SrYPt2 (space group Amm2)
functional: r²SCAN
mean atomic volume: 24.1 A^3/atom

Co3PdMn4 (space group Im-3m)
functional: HSE06
remark: doubtful
mean atomic volume: 14.5 A^3/atom

Cs2HOCl (space group P21/m)
functional: r2SCAN+D3(BJ)-ATM
mean atomic volume: 27.9 A^3/atom

CaCdOS (space group P63mc)
functional: SG4
mean atomic volume: 19.2 A^3/atom

RuNi2Zn3 (space group P4/mmm)
functional: HISS
mean atomic volume: 12.2 A^3/atom

WPtCu (space group P-6m2)
functional: PET-OMAD-S (machine-learned potential)
mean atomic volume: 13.9 A^3/atom

HfTi2Fe6Sn3 (space group Immm)
functional: PBEsol
mean atomic volume: 13.6 A^3/atom

NaSnAs (space group R3m)
functional: PBEsol
mean atomic volume: 27.2 A^3/atom

Hf2AuB2 (space group Cmmm)
functional: r²SCAN
mean atomic volume: 13.7 A^3/atom

In4AlAsSb4 (space group R3m)
functional: HISS
mean atomic volume: 31.9 A^3/atom

orthorhombic ZnGeN2 (space group Pna21), -1% [100] uniaxial strain
functional: PBEsol
mean atomic volume: 11.3 A^3/atom
lab value: unstrained ZnGeN2 (Pna21): volume = 11.40 Å³/atom (diffraction)

CuZnGaSe3 (space group Cm)
functional: PET-MAD-S 1.6 (machine-learned potential)
mean atomic volume: 22.2 A^3/atom

MnBeZn2O4 (space group I-42m), -2.4% uniaxial strain along [110]
functional: CAM-B3LYP
mean atomic volume: 10.6 A^3/atom

alpha-cristobalite SiO2, (100) in-plane biaxial strain of -1%
functional: PBEsol
mean atomic volume: 14.6 A^3/atom
lab value: unstrained SiO2 (P41212): volume = 14.27 Å³/atom (296 K, diffraction)

SnSi7 (space group Amm2)
functional: PBEsol
mean atomic volume: 21.6 A^3/atom

PbClBr (space group P4/nmm)
functional: BLYP
mean atomic volume: 34.3 A^3/atom

Y6WO12 (space group R-3)
functional: BEEF-vdW
mean atomic volume: 13.9 A^3/atom
lab value: volume = 13.48 Å³/atom (diffraction)

Nb2FePtSn2 (space group I-42d)
functional: HSE06
mean atomic volume: 18.6 A^3/atom

Sn3Ge2C (space group I-4m2), -1% [001] uniaxial strain
functional: PET-OMAD-S (machine-learned potential)
mean atomic volume: 23.7 A^3/atom

epsilon-Au3In, (001) in-plane biaxial strain of +1.5%
functional: MS0
mean atomic volume: 17.8 A^3/atom
lab value: unstrained Au3In (Pmmn): volume = 17.98 Å³/atom (diffraction)

Gd3ScC (space group Pm-3m)
functional: MACE-MPA-0 (machine-learned potential)
mean atomic volume: 25.4 A^3/atom

beta-Sn (space group I41/amd), (110) in-plane biaxial strain of -2%
functional: HSE06
mean atomic volume: 26.7 A^3/atom
lab value: unstrained Sn (I41/amd): volume = 27.05 Å³/atom (diffraction)

Ta2NbSi (space group Ama2)
functional: r²SCAN
mean atomic volume: 16.6 A^3/atom

CoCN2 (space group P63/mmc), -1% biaxial strain in the (0001) plane
functional: rMS-RPBEl
mean atomic volume: 9.0 A^3/atom